First-principles data

OFR2 run on Ag2Pt5Zr in I4/mmm finished: volume = 16.0 Å³ per atom
PET-MAD-S 1.6 (machine-learned potential) run on As3B4InP2 in Imm2 finished: volume = 14.9 Å³ per atom
r2SCAN+D3(BJ) run on S2Se4Ta2W in Cm finished: volume = 20.7 Å³ per atom
PET-OMat-S (machine-learned potential) run on CoGeZr2 in P21/m, (010) biaxial strain, ε = +1% finished: volume = 18.1 Å³ per atom
HSE06 run on Pb3S4Se2Sn3 in P3m1 (remark: doubtful: the cells may differ in a second way, such as a distortion that only some of them made, so their differences needn't come from the stated change) finished: volume = 26.7 Å³ per atom
r2SCAN+D4 run on C4N5O3 in P-1, at 4.5 GPa finished: volume = 9.9 Å³ per atom
optB88-vdW run on BaGe2Se4Sr in P2/m finished: volume = 28.7 Å³ per atom
AM05 run on Al3CoCu2Sc3 in P-62m finished: volume = 16.0 Å³ per atom
PBEsol run on AgLuSSe2Sr in Cmcm finished: volume = 23.0 Å³ per atom
r2SCAN run on GeS2 (germanium(IV) sulfide) in I-42d, uniaxial strain ∥ [001]: -1.5% finished: volume = 24.3 Å³ per atom; vs experimental value: unstrained GeS2 (I-42d): volume 22.88 Å³/atom (diffraction)
PET-OMat-S (machine-learned potential) run on MoNi3Pt4 in I4/mmm, under 4.5 GPa finished: volume = 13.6 Å³ per atom
PBEsol run on Mn3S2Sn2 in R-3m finished: volume = 15.8 Å³ per atom
LDA run on D019 Ni3Sn finished: volume = 12.0 Å³ per atom; vs experimental value: volume 12.89 Å³/atom (diffraction)
r2SCAN run on Ge2S3Sn4Te3 in P2/m, under 3 GPa finished: volume = 25.7 Å³ per atom
PET-OMat-S (machine-learned potential) run on MnCoPd2Ni2 in P2/m finished: volume = 12.8 Å³ per atom
r2SCAN run on Br2Cl4Rb2Te in I4/mmm finished: volume = 32.1 Å³ per atom
PBEsol run on AuPd2Sn in P4/mmm finished: volume = 16.5 Å³ per atom
HSE06 run on SnGeSc4Te8 in R3m finished: volume = 33.2 Å³ per atom
r2SCAN run on CuSb3Sn2 in Cm finished: volume = 31.6 Å³ per atom
r2SCAN run on As2BrCa4H in R-3m finished: volume = 25.6 Å³ per atom
r2SCAN+rVV10 run on PtSe8TiZr2 in P2/m, under 2 GPa finished: volume = 22.6 Å³ per atom
HSE06 run on Pb4CdTe5 in C2/m, at 6 GPa finished: volume = 29.8 Å³ per atom
HSE06+D3 run on S5Se3Sn2Ti2 in P3m1 finished: volume = 22.6 Å³ per atom
PET-OMat-S (machine-learned potential) run on As2GaIn3Sb2 in Pmm2, uniaxial strain ∥ [010]: -0.5% finished: volume = 31.4 Å³ per atom
r2SCAN+rVV10 run on PtSe2Te2V in P-3m1 finished: volume = 23.4 Å³ per atom
SOGGA run on PdTa4V in Amm2 finished: volume = 16.2 Å³ per atom
HSE06+D3(BJ) run on S6Te2W3Zr in Imm2, uniaxial strain ∥ [001]: -2% finished: volume = 19.1 Å³ per atom
MACE-MPA-0 (machine-learned potential) run on Co2GeSnZn2 in Amm2 finished: volume = 16.0 Å³ per atom
r2SCAN run on C7Ge5 in Cm, (001) biaxial strain, ε = -1.2% finished: volume = 11.0 Å³ per atom
HSE06 run on AlBaCuF6 in P312, under 1.5 GPa finished: volume = 15.1 Å³ per atom
PBEsol run on AlGa2N4Y in I-4 finished: volume = 12.5 Å³ per atom
HISS run on AsPt5Sc in P4/mmm finished: volume = 15.9 Å³ per atom